Q: What does r2SCAN give for a (100)-oriented surface of Ir3MgO8 [Cmmm]?
A: The surface formation energy is 1.2 J/m2.

Task: estimate the r2SCAN+rVV10 result for α-manganese telluride.
Answer: shear modulus 27 GPa and Young's modulus 69 GPa
When MnTe (F-43m) is measured, the Young's modulus is 34 GPa (film, nanoindentation on the).

Task: estimate the r2SCAN+DMFT at 600 K with a fixed double counting result for Al2FeSi [P42/mnm] (double counting: fixed, bands: r2scan, kelvin: 600, wavelength: 5000).
Answer: band gap in the paramagnetic state (DMFT optics) 0.0 eV, DMFT reflectance at 5000 nm 86 %, DMFT absorption coefficient at 5000 nm 27.6 per μm, DMFT optical spectral weight below 0.5 eV relative to band theory 96 %, α_sol (flat surface, DMFT) 51 % and light transmittance τv (metal film, thickness 10 nm, DMFT) 24 %

Q: What does r2SCAN give for PdZr2Hf [Cmcm]?
A: The charge-current spin polarization Pj (majority spin positive) is 0.00 %, the smallest unscreened plasma frequency for any polarisation direction is 2.28 eV, the largest principal plasma frequency is 2.61 eV, the resistivity–MFP product is 20.5 10⁻¹⁶ Ω m², the (ρλ)_min (best transport axis) is 18.3 10⁻¹⁶ Ω m² and the ρλ along the worst axis is 23.9 10⁻¹⁶ Ω m².

Q: What does r2SCAN give for VAlMg2O6 [R3]?
A: The ρ_calc is 3.85 g/cm³, the signed distance to the hull of all other phases (positive above) is 82 meV atom⁻¹ and the cohesive energy (E_coh) is 5.78 eV atom⁻¹.

Q: What does r2SCAN+rVV10 give for AlGeSe [R-3m]?
A: The cell volume per atom is 24 Å^3/atom.

Q: What does time-dependent r2SCAN give for Mo2LaSi2C [P4/mmm]?
A: The main EELS peak energy (TDDFT) is 19.6 eV.

Q: What does r2SCAN give for a (210)-oriented surface of Ru3PaB [Pm-3m]?
A: The work function φ is 3.6 eV.

Task: estimate the r2SCAN result for AlCoFe2 [F-43m].
Answer: maximum on-site magnetic moment 2.76 μ_B, μ0M 1.54 T, Fermi-level spin polarization magnitude 56 % and E(lowest non-FM order) − E(FM) 100 meV per magnetic atom

Q: What does phonons alone in r2SCAN, at 300 K give for aluminum diboride (AlB2) [P6/mmm]?
A: The electron λ_mfp (300 K, r2SCAN) is 27.3 nm.

Task: estimate the r2SCAN result for CoMn3B4 [Amm2].
Answer: total magnetic moment per atom 0.9 μ_B/atom

Q: What does r2SCAN with independent particles and HSE06's gap give for NbLuO3 [Ima2]?
A: The spread in the absorption edge across light polarizations is 1.85 eV, the ε∞ (IPA) is 6.73, the theoretical maximum solar cell efficiency for a film 500 nm thick is 17.1 % and the α(589 nm) is 0.00 per μm.

Task: estimate the Meep, on r2SCAN result for Ni4TiHf3Ge4 [Pm].
Answer: wire-grid extinction ratio (ER) at λ = 365 nm 27.8 dB and pass-axis transmittance of the wire grid at 365 nm 65 %

Task: estimate the r2SCAN result for the (001) surface of Li4La3Pt4 [Immm].
Answer: surface formation energy 0.8 J/m2

Task: estimate the a thermal average over PBEsol's bands (fitted to HSE06's) result for KPrCdZnS4 [P3m1] (carriers: electrons).
Answer: HSE06 conductivity effective mass of electrons 0.587 m0

Q: What does r2SCAN give for a (301)-oriented surface of ditantalum nitride (Ta2N) [P42/mnm]?
A: The surface formation energy is 2.8 J/m2.